Calculated properties

We ran r2SCAN on substitutional P on the O site (PO) (6-fold site) in Ca₂Ga₂O₅ (Ima2, orthorhombic) (1/20 substitution) and found that its calculated widest gap near the Fermi level is 1.083 eV and its calculated gap between filled and empty levels is 1.083 eV. We ran MACE-MPA-0+D3(BJ) (machine-learned potential) on Li₄HfTi₃Rh₄Pb₄ (P4̄3m, cubic) and found that its volume is 15.9 Å³ per atom. When substitutional Nb on the Mg site (NbMg) in rocksalt magnesium oxide (x_Nb = 3.7%) is calculated with r2SCAN, the net spin moment of the cell is 3 μB and the largest spin moment on one atom is 1.682 μB. We ran r2SCAN on VRuNiGa (I4̄m2, tetragonal) and found that its volume is 12.7 Å³ per atom. We ran r²SCAN+SOC on an atomically thin sheet of Nb₄GeSe₈ (C2/m, monoclinic) (layer number N = 1) and found that its work function is 5.62 eV. When Pt₂Si₃ (P6₃/mmc, hexagonal) is calculated with SG4, the density of states within about 0.2 eV of the Fermi level is 0.293 states/eV per atom. When a (112̄0) slab of MgPbSSe (P6̄m2, hexagonal) (4.0-Å-thick slab) is calculated with SCAN, the electron affinity is 3.28 eV. When the (11-20) surface of W2TiSiC4 (P3m1) (6.4 Å film) is calculated with HSE06 (remark: doubtful: it includes the strain energy of another functional's geometry), the surface energy is 1.41 J/m². We ran r2SCAN on the (100) surface of Pd5Au (C2/m) (11.3 Å film) and found that its density of states within about 0.2 eV of the Fermi level is 1.822 states/eV per atom. When Bi₂In₂Ga₂Se₉ (C2/m, monoclinic) is calculated with r²SCAN+D4 (remark: doubtful: it includes the strain energy of another functional's geometry), the energy of formation is -0.52 eV per atom. We ran r2SCAN on substitutional Ge on the Si site (GeSi) (site 4 of 4) in ZrTiPd₂Si₄ (Pm, monoclinic) (x_Ge = 6.25%) and found that its lattice constant a is 4.860 Å, its lattice constant b is 3.702 Å, its lattice constant c is 7.021 Å, its mean distance from the doped site to its 9 nearest neighbours is 2.720 Å and its change in volume per atom is 0.761 %. When MgCd₂SSe₂ (Cmc2₁, orthorhombic) is calculated with MACE-MPA-0+D3(BJ) (machine-learned potential), the volume is 26.7 Å³ per atom. We ran optB88-vdW on a neutral Ru vacancy (4-fold site) in V2Ru3 (I4/mmm) (25-atom cell) and found that its density of states within about 0.4 eV of the Fermi level is 0.938 states/eV per atom. When a (0 1 0) slab of Sr₂ZnAl₃ (Cm, monoclinic) (9.4-Å-thick slab) is calculated with HSE06 (remark: doubtful: it includes the strain energy of another functional's geometry), the surface energy is 0.92 J/m². We ran SOGGA on a (112̄0) slab of Sr₂CaAg₃ (P3̄m1, trigonal) (8.0-Å-thick slab) and found that its work function is 2.67 eV. When beta-tellurium trioxide is calculated with r2SCAN, the lattice constant a is 4.944 Å and the lattice constant c is 13.08 Å. Experimentally, TeO3 (R-3c) has a = 4.896, c = 13.022 Å (diffraction). When dinickel silicide (P4/nmm, tetragonal) is calculated with r2SCAN, the energy of formation is -0.47 eV per atom. In experiments on Ni2Si (anti-PbCl2 type, low-temperature form, Pnma), the formation enthalpy is -132 kJ/mol, or -0.455 eV/atom (298 K). We ran r²SCAN+D3(BJ)-ATM on a (1 0 0) slab of AlBAs₂ (P4̄m2, tetragonal) (16.4-Å-thick slab) and found that its ionization potential is 4.83 eV. When substitutional Bi on the Cr site (Bi(Cr)) (site 2 of 2) in Cr₂MoVO₆ (R3, rhombohedral) (1/8 substitution) is calculated with LDA (remark: doubtful: it includes the strain energy of another functional's geometry), the substitution energy is 4.88 eV. When substitutional Zr on the Ca site (ZrCa) in cubic antiperovskite Ca₃GeO (Pm3̄m, cubic) (1/21 substitution) is calculated with r2SCAN, the substitution energy is 1.94 eV. When substitutional N on the S site (NS) (site 4 of 4) in Y₂MnS₄ (Cmc2₁, orthorhombic) (1/16 substitution) is calculated with HSE06 (remark: not the ground state), the calculated widest gap near the Fermi level is 0.859 eV, the calculated gap between filled and empty levels is 0.611 eV, the net spin moment of the cell is 19 μB and the largest spin moment on one atom is 4.528 μB. We ran r²SCAN+D3(BJ)-ATM on a neutral O vacancy (4-fold site) in Sr3Sc2Cu2O5Se2 (I4/mmm) (28-atom cell, from the pure elements) and found that its defect formation energy is 6.87 eV. When LaRhAsO (P4/nmm) is calculated with PBEsol, the volume is 17.6 Å³ per atom. When a (100) thin film of silver nickelate (film thickness ~10 Å, plane indexed on the ordered lattice, S replacing the outermost O atoms) is calculated with HISS, the largest spin moment on one atom is 1.026 μB.